Computed values

lanthanum scandium phosphide LaScP (I4/mmm), (100)-oriented surface, t_film = 8.3 Å by PBEsol => calculated band gap 0.00 eV
NbNi3 (Pmmn), (001) surface, 9.0 Å film by mTASK => calculated band gap 0.00 eV
tantalum niobium carbide Ta₄NbC₄ (I4/m), (001)-oriented surface, t_film = 6.7 Å by HSE06 => calculated band gap 0.00 eV
CaIr2Sn2 (P4/nmm), (110) surface, 8.7 Å film by HSE06 => calculated band gap 0.00 eV
Ru2Co3Al5 (P4/mmm), (101) surface, 11.3 Å film by HSEsol => calculated band gap 0.00 eV
ordered ZnS₀.₂₅Se₀.₅Te₀.₂₅ (112̄0) surface (R3m), t_film = 4.0 Å by PBEsol => calculated band gap 2.53 eV
CdZnAs₂O₇ (P1) by HSE06 => calculated band gap 3.86 eV
diindium pentatelluride(II) (C2/c), 2D sheet, 1 layer thick by HSE06+D3(BJ) => calculated band gap 1.73 eV
ordered Cd₀.₆Zn₀.₄Te (100) surface (I4̄m2), t_film = 8.9 Å by r²SCAN => calculated band gap 1.93 eV; vs experiment: Cd0.6Zn0.4Te (alloy, F-43m): band gap 1.84 eV (film, 4.5 K, exciton photoluminescence plus binding energy)
AgRb₂PS₄ (P1̄) by HSE06 => calculated band gap 3.42 eV; vs experiment: band gap 2.6 eV (298 K, diffuse reflectance)
Pt-Ag compound Pt₂Ag₃ (R3̄m) by r²SCAN => calculated band gap 0.00 eV
Ba8N4BrClI2 (P2/m) by vdW-DF2 => calculated band gap 1.28 eV
ZrTa2Fe3 (P4/mmm), (101) surface, 11.6 Å film by PBEsol+DMFT => calculated band gap 0.00 eV
Mg-In-Al compound MgInAl (P4/nmm), (100)-oriented surface, t_film = 10.8 Å by PBEsol+SOC => calculated band gap 0.00 eV
ordered Mg₀.₂Cd₀.₆Hg₀.₂Te (010) surface (Cm), t_film = 9.2 Å by HSE06 => calculated band gap 2.16 eV
niobium tungsten selenide NbW₂Se₆ (Cm) by HSE03 => calculated band gap 0.00 eV
lanthanum copper gallium germanide LaCu₂GaGe (P4/nmm), (100)-oriented surface, t_film = 8.4 Å by PBEsol => calculated band gap 0.00 eV
BaSrRu2Ir2O12 (C2) by PBEsol => calculated band gap 0.00 eV
Y-Sc-Rh compound Y₂ScRh₃ (Cmmm), (100)-oriented surface, t_film = 9.4 Å by PBEsol => calculated band gap 0.00 eV
chromium rhodium telluride CrRh₂Te₄ (C2/m), (001)-oriented surface, t_film = 17.8 Å by HSE06 => calculated band gap 0.00 eV
Y-Rh-Cd compound YRhCd₄ (F4̄3m) by HSE06 (remark: doubtful: the gap is so narrow that the bands may be crossed or inverted) => calculated band gap 0.07 eV
EuAgCuGe2 (F222) by rev-vdW-DF2+U => calculated band gap 0.00 eV
Ba-Mg-In compound Ba₆Mg₂In (Fmmm), (100)-oriented surface, t_film = 12.1 Å by HSE06 => calculated band gap 0.00 eV
Hg6Zn5CdSe4Te8 (Fmm2) by HSE06 => calculated band gap 0.60 eV